Q: What does DFT (PBEsol) give for Mn3HgS3Se [Pm]?
A: The largest on-site spin moment is 4.334 Bohr magnetons.

Task: estimate the DFT (PBE) result for NbTi3O8 [C2/m] (-1.2% biaxial strain in the (001) plane).
Answer: largest on-site spin moment 0.000 Bohr magnetons, ΔE vs. the undeformed cell 3.014 meV atom⁻¹ and average in-plane normal stress (+ tensile, − compressive) -3.472 GPa

Q: What does DFT (PBEsol) give for O7RuSr3Ti [I4mm, No. 107] (remark: doubtful)?
A: The largest on-site spin moment is 0.208 Bohr magnetons.

Task: estimate the DFT (LDA) result for PbVO3 [P4mm] (spins alternating (100) planes).
Answer: largest on-site spin moment 0.992 Bohr magnetons

Task: estimate the DFT (PBE) result for Hg2CuTi-type CoSiTi2 (+2% biaxial strain parallel to (001), zero out-of-plane strain).
Answer: largest on-site spin moment 1.153 Bohr magnetons, ΔE vs. the undeformed cell 9.123 meV atom⁻¹ and average in-plane normal stress (+ tensile, − compressive) 6.388 GPa

Task: estimate the PBE+U result for BiNi7O12 [Cm, No. 8].
Answer: largest on-site spin moment 1.450 Bohr magnetons

Q: What does hybrid DFT (HSE06) give for Cr3KO8 [C2/m, No. 12]?
A: The largest on-site spin moment is 2.727 Bohr magnetons.

Task: estimate the PBE+U result for C2EuW [Pnma, No. 62].
Answer: largest on-site spin moment 6.640 Bohr magnetons

Q: What does DFT (r2SCAN) give for SrInCrO4 [Pnma]?
A: The largest on-site spin moment is 1.050 Bohr magnetons.

Task: estimate the DFT (r2SCAN) result for Cs2F12MnNi3 [R-3m, No. 166].
Answer: largest on-site spin moment 2.980 Bohr magnetons

Task: estimate the DFT (r2SCAN) result for Sr2MnNiO5 [Ima2].
Answer: largest on-site spin moment 3.430 Bohr magnetons

Q: What does LDA+U give for NaGdO2 [I41/amd] (+3% biaxial strain in the (001) plane, other dimensions held)?
A: The largest on-site spin moment is 6.863 Bohr magnetons.

Task: estimate the DFT (r2SCAN) result for LaGdV2O6 [P4/mmm] (at 4 GPa) (remark: not the ground state).
Answer: largest on-site spin moment 6.963 Bohr magnetons

Q: What does hybrid DFT (HSE06) give for SbSmTe [P4/nmm, No. 129] (+0.75% shear, axes [110] and [001]) (remark: doubtful: the run may have ended in a false, metastable or unconverged electronic or spin state)?
A: The largest on-site spin moment is 5.036 Bohr magnetons.

Q: What does DFT (r2SCAN) give for Cr2O5Sn [Cmc2_1, No. 36]?
A: The largest on-site spin moment is 2.910 Bohr magnetons.

Q: What does optB88-vdW give for AlTe8V4 [F-43m, No. 216] (in the unit cell of Nb4AlTe8)?
A: The largest on-site spin moment is 2.047 Bohr magnetons.

Task: estimate the DFT (r2SCAN) result for AgCrCuF6 [P4_2nm, No. 102].
Answer: largest on-site spin moment 2.880 Bohr magnetons

Q: What does PBE+D3(BJ) give for BiCl2PrS2 [P4mm, No. 99]?
A: The largest on-site spin moment is 1.902 Bohr magnetons.

Task: estimate the hybrid DFT (HSE06) result for MoSe3Y [P3m1, No. 156] (under biaxial strain of +3.6% in the (0001) plane).
Answer: largest on-site spin moment 1.958 Bohr magnetons

Task: estimate the PBEsol+U result for MgNiTi2O6 [R3] (-1% biaxial strain in the (0001) plane).
Answer: largest on-site spin moment 1.738 Bohr magnetons

Task: estimate the DFT (r2SCAN) result for Cs2F6MoNa [Fm-3m, No. 225].
Answer: largest on-site spin moment 1.746 Bohr magnetons

Q: What does vdW-DF-cx give for CsNiCl3 (cesium nickel chloride) [P6_3/mmc, No. 194] (+2.4% strain along [0001], no Poisson relaxation)?
A: The largest on-site spin moment is 1.428 Bohr magnetons, the ΔE vs. the undeformed cell is 2.669 meV atom⁻¹ and the uniaxial tensile stress (negative in compression) is 1.380 GPa.
As measured, unstrained CsNiCl3 (P63/mmc) has an ordered moment of 0.9 μB (for Ni, neutron diffraction).

Task: estimate the DFT (r2SCAN) result for AsLiMn2O6 [Cmm2, No. 35].
Answer: largest on-site spin moment 2.850 Bohr magnetons

Q: What does PBE+U give for CuF4In [Cmmm, No. 65] (+5.4% shear, axes [010] and [100])?
A: The largest on-site spin moment is 0.131 Bohr magnetons.